Simulation summary

r²SCAN+rVV10 run on orthorhombic IrCo4Al5 [Cmmm, no. 65] finished: formation enthalpy = -0.62 eV atom⁻¹
MACE-MPA-0 (machine-learned potential) run on monoclinic Rb8Pt2AsP3 [Cm, no. 8] finished: B0 = 15 GPa
DFT-PBEsol run on tetragonal Tb2Pd2In [P4/mbm, no. 127] finished: density of states within about 0.2 eV of the Fermi energy = 3.450 states/eV per atom, spin polarisation of the electronic states near the Fermi level = -82.85 %, largest local spin magnetic moment μ_spin = 5.857 μ_B [experiment: ordered moment 8.7 μB (for Tb, 1.7 K, neutron powder diffraction)]
PET-MAD-S 1.6 (machine-learned potential) run on (0001)-oriented rhombohedral Au surface [R-3m, no. 166], 4.8 Å film finished: surface energy = 0.76 J m-2 [experiment: Au (Fm-3m): mean surface energy 1.4 J/m² (solid-vapor)]
TM run on monoclinic PdNb2S6 [C2/m, no. 12], Nb-site Mo (MoNb), 1 in 6 finished: density of states within about 0.4 eV of the Fermi energy = 0.196 states/eV per atom
DFT (r2SCAN) run on (100)-oriented orthorhombic SrZnO2 surface [Pnma, no. 62], 5.8 Å film (remark: doubtful: the cells may differ in a second way, such as a distortion that only some of them made, so their differences needn't come from the stated change) finished: CBM depth below vacuum = 3.26 eV
DFT-PBEsol run on Ba2H3I [P-3m1] finished: formation enthalpy = -0.99 eV atom⁻¹
hybrid DFT (HSE06) run on tetragonal PdNiGe [P4/nmm, no. 129], Pd-site Mo (MoPd), 12.5% Mo finished: density of states within about 0.4 eV of the Fermi energy = 0.239 states/eV per atom
DFT-PBEsol run on ScAuAg, (110) film, about 7 Å thick finished: cell length a = 4.958 Å, b = 8.729 Å, average distance from each atom to its closest neighbor = 2.822 Å, out-of-plane distance between the outermost atoms = 5.087 Å
OFR2 run on La4RuIr [Cmmm] finished: density of states within about 0.2 eV of the Fermi energy = 0.671 states/eV per atom
DFT (r2SCAN) run on trigonal WCo4Al [P-3m1, no. 164] finished: total magnetic moment per atom = 1.13 μB/atom
DFT-PBEsol run on (100)-oriented tetragonal YAu2Ga2 surface [P4/nmm, no. 129], 6.4 Å film finished: electron work function = 4.34 eV
hybrid DFT (HSE06) run on rhombohedral LaAlO3, Al-site Ru (RuAl), 1 in 8 (remark: doubtful: it includes the strain energy of another functional's geometry) finished: substitutional energy = 6.14 eV
DFT (r2SCAN) run on (010)-oriented monoclinic Ni2GaS3 surface [Cc, no. 9], 16.2 Å film finished: electron work function = 5.51 eV
DFT-PBEsol run on Y2InP [R-3m] finished: mean atomic volume = 25.3 Å3/atom
OFR2 run on trigonal TiCuAl3 [P3m1, no. 156] finished: calculated band gap = 0.00 eV